Relaxed structures from a DFT study of Cu on Bi's site in SrBi2Ta2O9 (Cmc21)

They can include metastable forms and reference structures, such as a clean host or a free molecule. Learned potentials proposed many of the starting structures, and made any amorphous part.

A periodic cell (Bi35CuO162Sr18Ta36, charge +3, atomic moments summing to 0.9 μB), relaxed in r2SCAN:
252
Lattice="12.5713 8.3291 0 12.5713 -8.3291 0 0 0 -16.6749" pbc="T T T"
Cu 5.788 1.146 -16.591
Bi 20.061 1.525 -16.352
Bi 7.629 -1.352 -16.278
Bi 17.575 -1.241 -16.29
Bi 17.603 4.299 -16.29
Bi 7.69 4.578 -16.335
O 10.436 -2.72 -15.492
O 14.633 -2.699 -15.498
O 2.098 0.05 -15.525
O 23.062 0.075 -15.483
O 14.712 2.843 -15.509
O 10.473 2.856 -15.515
O 10.868 -5.544 -15.367
O 14.395 -5.518 -15.382
O 10.878 0.039 -15.389
O 14.282 0.042 -15.383
O 10.915 5.592 -15.395
O 14.267 5.594 -15.405
O 6.245 -0.014 -15.26
O 4.951 2.241 -15.31
O 6.343 -2.757 -15.078
O 18.849 -2.748 -15.079
O 18.865 0.046 -15.099
O 18.826 2.812 -15.09
O 4.229 1.588 -14.416
O 12.558 -1.633 -14.058
O 16.537 -1.068 -14.101
O 8.613 -1.004 -14.097
O 12.589 3.919 -14.066
O 16.534 4.545 -14.106
O 8.644 4.585 -14.134
O 12.656 -7.199 -14.028
Ta 14.515 -6.983 -14.036
Sr 12.581 -4.137 -14.001
Ta 10.492 -1.381 -13.996
Ta 14.675 -1.372 -14.001
Sr 12.577 1.393 -13.992
Ta 22.936 1.407 -13.997
O 21.125 1.693 -14.025
Ta 10.485 4.171 -14.005
Ta 14.674 4.165 -14.009
Sr 12.569 6.891 -13.979
Bi 7.505 -4.331 -13.52
Bi 4.992 -1.622 -13.502
Bi 20.122 -1.509 -13.499
Bi 17.613 1.218 -13.518
Bi 7.621 1.139 -13.404
Bi 17.524 -4.115 -13.274
O 2.285 -0.073 -12.769
O 10.452 2.691 -12.75
O 10.475 -2.867 -12.726
O 14.703 -2.862 -12.744
O 23.074 -0.078 -12.743
O 14.684 2.695 -12.725
O 10.887 -5.624 -12.626
O 14.45 -5.632 -12.635
O 10.866 -0.062 -12.612
O 14.276 -0.055 -12.605
O 10.889 5.494 -12.61
O 14.296 5.506 -12.626
O 6.248 2.698 -12.484
O 6.298 -2.892 -12.307
O 18.825 -2.777 -12.271
O 6.268 -0.121 -12.344
O 18.884 -0.063 -12.301
O 18.817 2.692 -12.31
O 8.615 1.026 -11.427
O 8.622 -4.542 -11.309
O 16.571 -4.396 -11.296
O 12.62 -3.968 -11.347
O 3.977 -1.795 -11.341
O 21.213 -1.746 -11.336
O 16.529 1.019 -11.295
O 12.542 1.627 -11.3
O 12.623 7.207 -11.347
Sr 12.577 -6.938 -11.166
Ta 10.454 -4.191 -11.23
Ta 14.645 -4.155 -11.203
Ta 2.125 -1.404 -11.223
Sr 12.566 -1.403 -11.196
Ta 10.51 1.384 -11.221
Ta 14.69 1.369 -11.219
Sr 12.6 4.157 -11.212
Ta 10.497 6.929 -11.23
Bi 7.522 -1.274 -10.704
Bi 17.598 -1.197 -10.683
Bi 5.05 1.55 -10.674
Bi 20.1 1.554 -10.732
Bi 17.595 4.306 -10.723
Bi 7.609 4.366 -10.646
O 10.504 -2.718 -9.958
O 14.657 -2.684 -9.951
O 2.138 0.088 -9.975
O 23.073 0.078 -9.956
O 10.43 2.861 -9.967
O 14.669 2.855 -9.954
O 10.894 -5.502 -9.84
O 14.314 -5.494 -9.838
O 10.833 0.054 -9.836
O 14.262 0.058 -9.83
O 10.907 5.615 -9.847
O 14.295 5.611 -9.836
O 6.338 2.872 -9.554
O 6.294 -2.704 -9.528
O 18.862 -2.667 -9.513
O 6.268 0.081 -9.545
O 18.881 0.099 -9.511
O 18.841 2.859 -9.527
O 8.612 -1.05 -8.555
O 3.976 1.753 -8.579
O 8.64 4.569 -8.595
O 12.605 -7.176 -8.523
O 12.563 -1.62 -8.511
O 16.515 -1.007 -8.529
O 21.204 1.762 -8.538
O 12.557 3.919 -8.529
O 16.528 4.523 -8.515
Ta 10.476 -6.928 -8.444
Sr 12.576 -4.158 -8.401
Ta 10.468 -1.39 -8.437
Ta 14.662 -1.37 -8.426
Ta 2.113 1.39 -8.434
Sr 12.57 1.388 -8.411
Ta 10.506 4.177 -8.441
Ta 14.681 4.173 -8.44
Sr 12.584 6.957 -8.417
Bi 7.549 -4.349 -7.951
Bi 17.616 -4.331 -7.938
Bi 5.021 -1.572 -7.927
Bi 20.117 -1.531 -7.923
Bi 7.559 1.192 -7.916
Bi 17.59 1.222 -7.94
O 10.452 -2.863 -7.166
O 14.678 -2.86 -7.173
O 2.142 -0.092 -7.183
O 23.048 -0.075 -7.17
O 10.445 2.7 -7.18
O 14.669 2.694 -7.171
O 10.883 -5.61 -7.057
O 14.297 -5.613 -7.054
O 10.856 -0.057 -7.058
O 10.865 5.501 -7.056
O 14.263 5.493 -7.058
O 14.264 -0.053 -7.043
O 18.845 -2.866 -6.753
O 6.32 2.688 -6.76
O 6.299 -2.89 -6.746
O 6.28 -0.117 -6.746
O 18.86 -0.088 -6.741
O 18.834 2.686 -6.748
O 8.623 -4.578 -5.765
O 16.53 -4.548 -5.761
O 3.953 -1.786 -5.76
O 8.614 1.005 -5.761
O 16.518 1.004 -5.759
Ta 10.469 -4.188 -5.659
Ta 14.677 -4.184 -5.655
O 12.568 -3.932 -5.732
O 21.198 -1.757 -5.749
Ta 10.471 1.373 -5.66
Ta 14.672 1.376 -5.657
O 12.562 1.63 -5.727
Ta 10.476 6.927 -5.662
Ta 14.672 6.92 -5.662
O 12.577 7.18 -5.74
Sr 12.574 -6.951 -5.641
Sr 12.56 -1.404 -5.639
Sr 12.573 4.152 -5.641
Bi 7.545 -1.237 -5.162
Bi 17.593 -1.239 -5.191
Bi 5.04 1.569 -5.154
Bi 20.103 1.553 -5.181
Bi 7.544 4.317 -5.173
Bi 17.608 4.311 -5.208
O 10.425 -2.715 -4.38
O 14.687 -2.699 -4.394
O 2.101 0.073 -4.395
O 23.04 0.067 -4.375
O 10.45 2.853 -4.391
O 14.716 2.861 -4.388
O 10.868 -5.515 -4.269
O 14.256 -5.505 -4.273
O 10.846 0.05 -4.274
O 14.263 0.056 -4.271
O 10.881 5.598 -4.277
O 14.273 5.6 -4.276
O 6.294 -2.715 -3.981
O 18.86 -2.666 -4.011
O 6.292 0.083 -3.957
O 18.866 0.059 -3.964
O 6.349 2.836 -3.962
O 18.832 2.851 -3.978
O 12.542 -1.624 -2.985
O 8.616 -0.98 -2.957
O 16.514 -1.022 -2.963
O 3.941 1.78 -3.031
O 21.179 1.767 -2.976
O 12.587 3.913 -2.957
O 8.624 4.542 -2.98
O 12.566 -7.183 -2.912
Ta 14.672 -6.935 -2.885
Sr 12.567 -4.159 -2.861
Ta 10.474 -1.383 -2.877
Ta 14.659 -1.374 -2.891
Sr 12.559 1.387 -2.859
Ta 23.028 1.397 -2.885
Ta 10.469 4.175 -2.887
Ta 14.653 4.169 -2.881
O 16.512 4.622 -2.924
Sr 12.574 6.951 -2.886
Bi 20.078 -1.549 -2.51
Bi 7.589 1.209 -2.49
Bi 7.542 -4.376 -2.414
Bi 4.986 -1.675 -2.415
Bi 17.566 1.169 -2.398
Bi 17.552 -4.423 -2.294
O 10.457 -2.86 -1.589
O 14.577 -2.837 -1.615
O 2.115 -0.096 -1.622
O 22.976 -0.077 -1.589
O 10.472 2.698 -1.61
O 14.715 2.697 -1.61
O 10.852 -5.609 -1.492
O 14.303 -5.603 -1.491
O 10.879 -0.058 -1.492
O 14.258 -0.054 -1.502
O 10.872 5.502 -1.496
O 14.23 5.501 -1.498
O 6.319 -2.871 -1.192
O 18.911 -2.901 -1.239
O 6.346 -0.08 -1.161
O 18.87 -0.111 -1.203
O 6.179 2.488 -1.157
O 18.825 2.667 -1.2
O 16.528 -4.304 -0.287
O 8.613 -4.575 -0.179
O 3.95 -1.834 -0.229
O 16.52 0.946 -0.207
O 8.632 0.987 -0.192
O 12.595 1.618 -0.166
O 12.545 7.194 -0.183
Sr 12.57 -6.932 -0.145
Ta 10.46 -4.193 -0.098
Ta 14.685 -4.159 -0.114
O 12.554 -3.981 -0.129
O 21.217 -1.867 -0.085
Sr 12.574 -1.416 -0.09
Ta 10.457 1.362 -0.103
Ta 14.665 1.363 -0.109
Sr 12.575 4.126 -0.089
Ta 10.545 6.935 -0.102
Ta 14.7 6.902 -0.126

A periodic cell (Bi15CuO72Sr8Ta16, charge -2), relaxed in r2SCAN with forces of up to 0.22 eV/Å left:
112
Lattice="0 0 -11.1166 0 11.1055 -5.5583 12.5713 -2.7764 0" pbc="T T T"
O 10.496 8.391 -15.52
O 1.687 8.36 -15.398
O 6.279 8.359 -15.145
O 12.56 3.916 -14.072
O 8.636 4.547 -14.106
O 3.947 7.238 -14.146
Ta 10.475 4.173 -14.008
Ta 2.107 6.948 -14.019
Sr 0.025 9.735 -13.979
Bi 5.097 9.645 -13.653
Bi 5.052 3.997 -13.619
Bi 7.524 6.801 -13.577
O 10.456 2.676 -12.735
O 2.044 5.471 -12.735
O 10.489 8.216 -12.742
O 1.635 2.71 -12.623
O 10.884 5.476 -12.608
O 1.731 8.264 -12.614
O 6.357 2.789 -12.426
O 6.262 5.522 -12.356
O 6.308 8.285 -12.386
O 3.888 3.799 -11.496
O 8.603 0.999 -11.286
O 12.557 1.606 -11.262
O 8.638 6.555 -11.319
O 0.004 9.932 -11.299
Sr 0.003 1.366 -11.179
Ta 10.443 1.366 -11.221
Ta 2.055 4.145 -11.246
Sr 0.012 6.92 -11.209
Ta 10.491 6.915 -11.224
O 3.957 9.343 -11.241
Ta 2.126 9.698 -11.222
Bi 7.49 -1.169 -10.774
Bi 7.577 4.388 -10.782
Bi 5.056 7.163 -10.802
Cu 5.153 2.792 -10.587
O 10.434 2.848 -9.956
O 2.105 5.602 -9.955
O 10.494 8.386 -9.961
O 2.133 0.036 -9.91
O 10.858 0.042 -9.83
O 1.755 2.802 -9.831
O 10.908 5.585 -9.841
O 1.681 8.35 -9.842
O 6.289 5.68 -9.587
O 6.304 8.444 -9.566
O 6.257 -0.035 -9.456
O 6.544 2.893 -9.349
O 3.95 7.281 -8.569
O 8.638 -1.094 -8.505
O 0.004 1.147 -8.508
O 12.566 3.881 -8.516
O 8.673 4.637 -8.534
Ta 2.115 6.943 -8.45
Ta 10.476 -1.395 -8.441
Ta 2.169 1.401 -8.437
Sr 0.004 4.141 -8.418
Ta 10.489 4.169 -8.44
Sr 0.023 9.72 -8.425
O 3.961 1.783 -8.262
Bi 7.476 1.21 -8.092
Bi 5.074 3.928 -7.978
Bi 7.554 6.77 -7.99
Bi 5.054 9.571 -7.991
O 2.095 -0.094 -7.153
O 10.419 2.679 -7.178
O 2.11 5.462 -7.176
O 10.467 8.225 -7.189
O 1.701 8.263 -7.063
O 10.861 -0.068 -7.045
O 1.655 2.721 -7.048
O 10.92 5.482 -7.047
O 6.234 -0.058 -6.756
O 6.322 5.442 -6.784
O 6.272 8.201 -6.791
O 6.339 2.666 -6.721
O 8.651 6.547 -5.775
O 8.626 0.978 -5.667
Sr 0.008 1.353 -5.656
Ta 10.457 1.361 -5.664
O 12.557 1.636 -5.746
O 3.939 3.783 -5.744
Ta 2.093 4.13 -5.675
Ta 10.49 6.92 -5.672
O 3.944 9.246 -5.748
Ta 2.13 9.708 -5.663
O 0.023 9.959 -5.743
Sr 0.017 6.918 -5.641
Bi 5.035 1.535 -5.259
Bi 7.554 -1.166 -5.202
Bi 7.564 4.303 -5.229
Bi 5.017 7.073 -5.24
O 2.091 0.051 -4.37
O 10.468 2.845 -4.393
O 2.07 5.602 -4.392
O 10.91 0.034 -4.276
O 1.668 2.807 -4.284
O 10.891 5.596 -4.277
O 6.246 0.095 -3.999
O 6.312 2.843 -4.041
O 6.304 5.619 -4.026
O 8.646 -1.067 -3.055
O 3.929 1.8 -3.028
Ta 10.482 -1.385 -2.893
O 0.001 1.116 -2.948
Ta 2.106 1.401 -2.881
Sr 12.56 1.399 -2.881
Bi 7.49 1.264 -2.39
O 2.141 -0.086 -1.604
O 10.859 -0.069 -1.489
O 6.325 -0.174 -1.29

A periodic cell (Bi15CuO72Sr8Ta16, charge -2), relaxed in r2SCAN with forces of up to 0.21 eV/Å left:
112
Lattice="0 0 -11.1166 0 11.1055 -5.5583 12.5713 -2.7764 0" pbc="T T T"
O 10.486 8.394 -15.53
O 1.688 8.358 -15.42
O 6.281 8.422 -15.151
O 3.952 7.307 -14.154
O 8.642 4.556 -14.114
O 0.012 6.686 -14.068
Ta 10.483 4.182 -14.025
Ta 2.122 6.946 -14.024
Sr 0.027 9.745 -14.002
Bi 5.081 9.652 -13.653
Bi 7.519 6.787 -13.562
Bi 5.024 3.939 -13.51
O 10.462 2.693 -12.75
O 10.472 8.236 -12.754
O 2.135 5.474 -12.731
O 1.679 2.729 -12.637
O 10.898 5.494 -12.63
O 1.724 8.277 -12.633
O 6.296 8.282 -12.396
O 6.324 2.727 -12.336
O 6.26 5.501 -12.344
O 3.954 3.706 -11.351
O 8.624 1.018 -11.319
O 12.567 1.624 -11.299
O 8.642 6.566 -11.34
O 3.963 9.357 -11.286
O 0.013 9.955 -11.317
Sr 0.008 1.378 -11.204
Ta 10.478 1.379 -11.242
Ta 2.134 4.127 -11.242
Sr 0.023 6.921 -11.228
Ta 10.489 6.924 -11.247
Ta 2.127 9.707 -11.248
Bi 7.48 -1.115 -10.777
Bi 7.547 4.345 -10.767
Bi 5.053 7.17 -10.81
Cu 5.138 2.092 -10.633
O 10.447 2.851 -9.965
O 2.13 5.596 -9.957
O 10.499 8.392 -9.971
O 2.113 0.034 -9.925
O 10.869 0.045 -9.852
O 10.912 5.592 -9.863
O 1.696 8.355 -9.865
O 1.71 2.806 -9.848
O 6.28 5.684 -9.599
O 6.31 8.456 -9.586
O 6.22 0.096 -9.532
O 6.489 2.945 -9.391
O 8.675 4.632 -8.552
O 3.956 7.306 -8.57
Ta 10.471 -1.381 -8.462
O 8.633 -1.045 -8.546
O -0.001 1.151 -8.512
Ta 2.167 1.411 -8.472
Ta 10.495 4.181 -8.461
O 0.006 6.669 -8.541
Ta 2.121 6.95 -8.469
Sr 0.022 9.729 -8.453
O 3.972 1.797 -8.418
Sr 0.011 4.152 -8.439
Bi 7.471 1.273 -8.111
Bi 5.069 3.963 -8.036
Bi 7.545 6.774 -8.003
Bi 5.053 9.575 -8.002
O 2.118 -0.072 -7.17
O 10.439 2.696 -7.189
O 2.111 5.483 -7.177
O 10.467 8.24 -7.201
O 10.86 -0.054 -7.063
O 1.685 2.728 -7.072
O 10.928 5.494 -7.068
O 1.698 8.276 -7.085
O 6.251 -0.046 -6.795
O 6.302 5.445 -6.807
O 6.279 8.211 -6.807
O 6.312 2.684 -6.747
O 3.949 3.788 -5.775
O 0.001 4.412 -5.759
O 8.653 6.54 -5.8
O 3.946 9.272 -5.776
O 0.02 9.968 -5.761
O 8.632 1.001 -5.679
Sr 0.013 1.37 -5.683
Ta 10.463 1.373 -5.681
Ta 2.108 4.138 -5.692
Sr 0.023 6.918 -5.661
Ta 10.491 6.928 -5.693
Ta 2.123 9.705 -5.68
Bi 7.557 -1.145 -5.226
Bi 5.034 1.565 -5.248
Bi 7.531 4.326 -5.222
Bi 5.027 7.11 -5.235
O 2.104 0.055 -4.382
O 10.484 2.855 -4.405
O 2.1 5.605 -4.394
O 10.918 0.042 -4.293
O 1.688 2.81 -4.303
O 10.903 5.599 -4.296
O 6.26 0.115 -4.027
O 6.292 2.87 -4.015
O 6.292 5.655 -4.028
O 8.649 -1.035 -3.067
O 0.016 1.133 -2.956
O 3.944 1.79 -3.027
Ta 10.482 -1.375 -2.914
Ta 2.112 1.399 -2.897
Sr 0.01 4.173 -2.886
Bi 7.49 1.276 -2.393
O 2.135 -0.077 -1.616
O 10.87 -0.061 -1.51
O 6.314 -0.149 -1.306

A periodic cell (Bi15CuO72Sr8Ta16, charge +3, net moment 1 μB), relaxed in HSE06 with forces of up to 0.12 eV/Å left:
112
Lattice="0 0 -11.1166 0 11.1055 -5.5583 12.5713 -2.7764 0" pbc="T T T"
O 10.515 8.407 -15.477
O 1.681 8.384 -15.426
O 6.322 8.368 -15.056
O 8.637 4.48 -14.156
O 12.535 3.972 -14.127
O 3.916 7.297 -14.105
Ta 10.509 4.171 -13.998
Sr 12.527 6.911 -14.027
Ta 2.062 6.982 -14.007
Bi 7.5 6.799 -13.552
Bi 4.998 9.495 -13.436
Bi 4.985 3.939 -13.307
O 10.508 2.721 -12.718
O 1.964 5.541 -12.73
O 1.67 8.329 -12.658
O 10.436 8.275 -12.73
O 1.756 2.759 -12.643
O 10.849 5.516 -12.643
O 6.143 2.473 -12.267
O 6.371 5.405 -12.337
O 6.244 8.147 -12.315
O 3.928 4.094 -11.422
O 12.564 7.23 -11.367
Sr 12.559 -1.363 -11.279
O 8.655 1.028 -11.333
O 0.012 4.365 -11.253
O 3.934 9.316 -11.342
Ta 10.464 1.387 -11.208
Ta 2.087 4.196 -11.223
O 8.671 6.476 -11.214
Sr 0.012 6.916 -11.225
Ta 10.559 6.965 -11.227
Ta 2.108 9.721 -11.238
Cu 5.807 1.139 -11.027
Bi 7.553 -1.373 -10.746
Bi 7.731 4.621 -10.736
Bi 5.026 7.056 -10.691
O 2.078 0.068 -9.955
O 10.487 2.857 -9.938
O 2.085 5.649 -9.933
O 10.951 5.608 -9.873
O 1.691 8.398 -9.876
O 10.487 8.403 -9.943
O 10.876 0.015 -9.841
O 1.81 2.812 -9.845
O 6.229 -0.032 -9.737
O 4.924 2.196 -9.747
O 6.311 5.614 -9.54
O 6.241 8.409 -9.545
O 4.233 1.528 -8.903
O 8.681 4.645 -8.575
O 8.572 -1.043 -8.52
O 0.064 1.144 -8.461
Ta 1.903 1.367 -8.476
Sr 0.002 4.215 -8.468
Ta 10.514 4.215 -8.453
O 0.017 6.724 -8.516
O 3.929 7.396 -8.498
Ta 10.378 -1.355 -8.45
Ta 2.05 6.984 -8.443
Sr 0.009 9.773 -8.433
Bi 7.579 6.792 -7.853
Bi 4.907 9.404 -7.897
Bi 7.562 1.166 -7.792
Bi 4.962 4.205 -7.686
O 2.243 -0.034 -7.204
O 10.505 2.744 -7.183
O 2.117 5.516 -7.18
O 10.493 8.312 -7.169
O 10.887 -0.046 -7.107
O 1.852 2.737 -7.111
O 10.893 5.547 -7.08
O 1.653 8.315 -7.087
O 6.231 2.695 -6.938
O 6.29 -0.156 -6.772
O 6.248 5.545 -6.722
O 6.291 8.285 -6.72
O 8.641 1.066 -5.895
O 3.975 3.959 -5.763
O 0.02 4.379 -5.814
O 8.642 6.646 -5.813
O 3.897 9.29 -5.821
Ta 10.511 1.397 -5.698
Ta 2.07 4.191 -5.659
Sr 12.56 4.173 -5.664
Ta 10.503 6.952 -5.673
O 12.565 7.208 -5.742
Ta 2.074 9.718 -5.675
Sr 0.001 1.422 -5.623
Bi 7.498 -1.287 -5.073
Bi 5.012 7.084 -5.079
Bi 5.048 1.55 -5.032
Bi 7.601 4.32 -5.013
O 2.068 0.077 -4.414
O 10.489 2.818 -4.404
O 2.049 5.632 -4.389
O 10.855 0.057 -4.329
O 1.718 2.842 -4.324
O 10.832 5.6 -4.318
O 6.318 0.114 -3.964
O 6.379 2.83 -3.991
O 6.332 5.687 -3.976
O 3.935 1.75 -3.078
O 8.626 -0.99 -2.994
O 0.01 1.211 -2.975
Ta 10.48 -1.341 -2.888
Ta 2.087 1.411 -2.889
Sr 0.003 4.192 -2.856
Bi 7.586 1.226 -2.42
O 2.088 -0.056 -1.633
O 10.872 -0.014 -1.531
O 6.349 -0.064 -1.153

A periodic cell (Bi15CuO72Sr8Ta16, charge +2), relaxed in HSE06:
112
Lattice="0 0 -11.1166 0 11.1055 -5.5583 12.5713 -2.7764 0" pbc="T T T"
O 10.519 8.414 -15.504
O 1.67 8.377 -15.438
O 6.308 8.377 -15.062
O 12.531 3.959 -14.151
O 8.644 4.501 -14.159
O 3.91 7.286 -14.118
Ta 10.512 4.179 -14.012
Ta 2.062 6.981 -14.02
Sr 12.552 6.957 -14.035
Bi 7.502 6.809 -13.57
Bi 5.013 9.529 -13.445
Bi 4.991 3.95 -13.29
O 10.496 2.714 -12.739
O 1.935 5.55 -12.74
O 1.669 8.331 -12.666
O 10.472 8.27 -12.749
O 1.782 2.768 -12.649
O 10.867 5.512 -12.65
O 6.383 5.41 -12.359
O 6.248 8.149 -12.328
O 6.096 2.498 -12.187
O 3.931 4.223 -11.426
O 12.563 7.223 -11.354
O 8.66 1.005 -11.328
O 0.005 4.372 -11.27
O 3.933 9.328 -11.335
Sr 0.018 1.413 -11.247
Ta 10.48 1.391 -11.222
Ta 2.093 4.203 -11.229
O 8.679 6.473 -11.239
Sr 0.014 6.919 -11.232
Ta 10.564 6.965 -11.233
Ta 2.109 9.715 -11.241
Cu 5.678 1.147 -10.906
Bi 7.735 4.613 -10.752
Bi 7.543 -1.328 -10.712
Bi 5.042 7.06 -10.705
O 2.069 0.048 -9.967
O 10.481 2.868 -9.966
O 10.478 8.411 -9.96
O 10.887 0.035 -9.851
O 1.824 2.827 -9.864
O 10.947 5.612 -9.877
O 2.053 5.654 -9.936
O 1.681 8.391 -9.88
O 4.787 2.199 -9.709
O 6.222 -0.017 -9.631
O 6.317 5.612 -9.569
O 6.248 8.407 -9.543
O 4.108 1.558 -8.671
O 8.68 4.631 -8.594
Ta 10.442 -1.353 -8.463
O 8.621 -1.036 -8.54
O 0.092 1.173 -8.523
Ta 2.033 1.378 -8.49
Sr 0.029 4.19 -8.469
Ta 10.518 4.204 -8.459
O 0.004 6.716 -8.518
O 3.921 7.396 -8.508
Ta 2.055 6.982 -8.45
Sr 0.006 9.774 -8.439
Bi 7.565 6.767 -7.852
Bi 4.922 9.413 -7.89
Bi 7.556 1.15 -7.811
Bi 4.987 4.094 -7.731
O 2.202 -0.036 -7.191
O 10.49 2.728 -7.202
O 2.113 5.518 -7.183
O 10.493 8.296 -7.193
O 10.911 -0.047 -7.106
O 1.82 2.744 -7.112
O 10.885 5.536 -7.085
O 1.644 8.313 -7.099
O 6.304 2.696 -6.875
O 6.31 -0.172 -6.752
O 6.244 5.507 -6.744
O 6.289 8.268 -6.724
O 8.653 1.029 -5.899
O 3.972 3.919 -5.798
O 0.019 4.391 -5.805
O 8.644 6.64 -5.816
O 12.564 7.205 -5.766
O 3.893 9.273 -5.823
Sr 0.026 1.417 -5.662
Ta 10.511 1.393 -5.7
Ta 2.078 4.184 -5.674
Sr 12.559 4.169 -5.672
Ta 10.503 6.954 -5.684
Ta 2.071 9.715 -5.684
Bi 5.013 7.078 -5.096
Bi 7.518 -1.27 -5.044
Bi 5.064 1.542 -5.03
Bi 7.587 4.304 -5.029
O 2.068 0.069 -4.412
O 10.471 2.829 -4.425
O 2.069 5.624 -4.398
O 10.867 0.056 -4.331
O 1.722 2.838 -4.328
O 10.843 5.612 -4.322
O 6.373 2.835 -3.974
O 6.334 5.693 -3.991
O 6.311 0.103 -3.935
O 3.938 1.729 -3.087
O 8.636 -0.981 -2.973
O 0.018 1.208 -2.978
Ta 10.488 -1.34 -2.891
Ta 2.091 1.408 -2.898
Sr 0.011 4.191 -2.87
Bi 7.526 1.229 -2.314
O 2.094 -0.057 -1.638
O 10.889 -0.022 -1.531
O 6.282 -0.056 -1.074

A periodic cell (Bi15CuO72Sr8Ta16, charge +1, net moment 1 μB), relaxed in HSE06 with forces of up to 0.14 eV/Å left:
112
Lattice="0 0 -11.1166 0 11.1055 -5.5583 12.5713 -2.7764 0" pbc="T T T"
O 10.43 8.4 -15.535
O 1.656 8.381 -15.443
O 6.251 8.431 -15.11
O 12.543 3.95 -14.158
O 8.641 4.574 -14.124
O 3.885 7.353 -14.129
Ta 10.475 4.201 -14.021
Ta 2.036 6.973 -14.028
Sr 12.559 6.982 -14.006
Bi 7.51 6.707 -13.487
Bi 4.949 9.483 -13.446
Bi 5.064 3.792 -13.35
O 10.52 2.726 -12.745
O 1.968 5.539 -12.738
O 1.645 8.311 -12.659
O 10.487 8.267 -12.743
O 1.647 2.757 -12.648
O 10.882 5.523 -12.642
O 6.279 5.34 -12.379
O 6.381 2.57 -12.283
O 6.201 8.135 -12.33
O 3.909 3.949 -11.561
O 8.668 1.02 -11.397
O 8.625 6.57 -11.367
O 3.883 9.346 -11.403
O 0.023 4.405 -11.252
O 12.546 7.195 -11.261
Sr -0.001 1.401 -11.195
Ta 10.479 1.391 -11.24
Ta 2.043 4.19 -11.243
Sr 12.553 4.173 -11.23
Ta 10.46 6.941 -11.234
Ta 2.042 9.727 -11.237
Cu 6.202 1.391 -10.91
Bi 4.994 7.087 -10.683
Bi 7.585 -1.349 -10.628
Bi 7.585 4.336 -10.646
O 10.447 2.853 -9.969
O 10.43 8.413 -9.958
O 2.089 0.053 -9.919
O 10.85 0.06 -9.869
O 1.802 2.83 -9.862
O 2.15 5.63 -9.949
O 10.843 5.602 -9.866
O 1.666 8.374 -9.876
O 6.391 2.717 -9.657
O 6.358 0.124 -9.633
O 6.285 5.649 -9.598
O 6.2 8.451 -9.568
O 12.524 -1.598 -8.579
O 8.626 -1.059 -8.587
O 12.552 3.921 -8.561
O 8.625 4.542 -8.56
Ta 10.505 -1.372 -8.454
Ta 10.478 4.181 -8.455
Sr 12.543 6.961 -8.453
O 3.891 7.444 -8.504
Ta 2.126 1.418 -8.445
Sr 12.552 1.396 -8.448
Ta 2.044 6.984 -8.445
O 3.909 1.758 -8.212
Bi 7.571 1.136 -7.893
Bi 4.968 3.751 -7.95
Bi 7.487 6.711 -7.903
Bi 4.933 9.455 -7.863
O 1.989 -0.047 -7.162
O 10.454 2.711 -7.19
O 2.065 5.514 -7.182
O 10.463 8.271 -7.198
O 10.847 -0.036 -7.087
O 1.589 2.757 -7.103
O 10.873 5.511 -7.091
O 1.623 8.308 -7.097
O 6.293 -0.189 -6.782
O 6.256 5.409 -6.771
O 6.251 8.227 -6.758
O 6.286 2.593 -6.744
O 3.883 3.733 -5.899
O 8.634 0.985 -5.775
O 8.627 6.55 -5.799
O 12.55 7.216 -5.758
O 3.868 9.277 -5.837
Sr 12.551 -1.39 -5.682
Ta 10.465 1.39 -5.671
O 12.545 1.653 -5.743
Ta 2.048 4.153 -5.7
Sr 12.549 4.167 -5.664
Ta 10.473 6.942 -5.682
Ta 2.051 9.74 -5.668
Bi 7.481 -1.269 -5.152
Bi 7.504 4.408 -5.162
Bi 5.008 1.55 -5.143
Bi 4.985 7.096 -5.125
O 2.138 0.072 -4.378
O 10.427 2.846 -4.4
O 2.111 5.603 -4.399
O 10.87 0.052 -4.302
O 1.664 2.819 -4.326
O 10.861 5.615 -4.317
O 6.323 0.135 -3.998
O 6.218 2.929 -3.968
O 6.255 5.68 -4.003
O 12.565 -1.627 -2.991
O 8.629 -0.966 -2.953
O 3.897 1.903 -2.986
Ta 10.491 -1.365 -2.898
Ta 2.041 1.425 -2.89
Sr 12.556 1.433 -2.908
Bi 7.67 1.091 -2.464
O 2.085 -0.037 -1.618
O 10.906 -0.032 -1.533
O 6.315 0.041 -1.079
